First-principles data

crystal, symmetry, case, functional, remark, calculated smallest direct gap [eV], experiment
cubic double perovskite Rb2AgSbBr6, -, lattice parameters set to K2AgSbBr6 values, HSE06@PBE, -, 2.712, -
Pb2F3Cl, R3m, -, HSE06@PBE, -, 5.276, -
CaAl2TiO6, R32, -, HSE06, -, 3.502, -
zirconium disulphide, -, "2D slab, lattice parameters set to SnS2 values", HSE06, -, 2.629, -
cubic aluminum monophosphide, -, -, GW (G0W0 from PBE), -, 4.049, smallest direct gap 3.62 eV
HgZnS2, Cm, "(001) in-plane biaxial strain of +1.6%, no out-of-plane cell relaxation", GLLB-SC, -, 1.269, -
chalcopyrite magnesium silicon diphosphide, -, -0.8% axial strain in the [001] direction, HSE06@PBE, -, 1.886, "unstrained MgSiP2 (chalcopyrite, I-42d): band gap 2.03 eV"
PbSiCl6, C2, -1.2% axial strain in the [100] direction, HSE06@PBE, -, 4.749, -
SiSn, P63mc, -, WC, doubtful: the gap is so narrow that the bands may be crossed or inverted, 0.110, -
SnSe2, I-42d, on the lattice of GeSe2, HSE06@PBE, -, 1.882, unstrained SnSe2 (P-3m1): smallest direct gap 1.62 eV (optical measurement)
MgGeO2, P4mm, -, HSE06@PBE, -, 2.962, -
silver monoiodide, P63mc, initial symmetry P63mc, HSE06@PBE, -, 2.402, "AgI (wurtzite, P63mc): band gap 2.8 eV (300 K)"